DFT results

| crystal | space group | system | theory | result | lab value |
|---|---|---|---|---|---|
| Ti3SnO8 | C2/m | +2.4% biaxial strain in the (001) plane, other dimensions held | GFN1-xTB (tight binding) | calculated smallest direct gap 1.425 eV | - |
| ordered W0.5Mo0.5Te2 | P-3m1 | - | DFT (LDA) | calculated band gap 0.67 eV | - |
| Ta2VC2 | R-3m | - | DFT-PBEsol | lattice constant a 3.066 Å; lattice constant c 21.50 Å; density 12.43 g/cm³; mean distance to the nearest neighbour 2.128 Å | a = 3.045, c = 21.81 Å (tetradymite type) |
| rock-salt magnesium sulphide | - | at 10 GPa | PET-OMAD-S (machine-learned potential) | volume 15.6 Å³ per atom | MgS (Fm-3m) at ambient pressure: volume = 17.61 Å³/atom (diffraction) |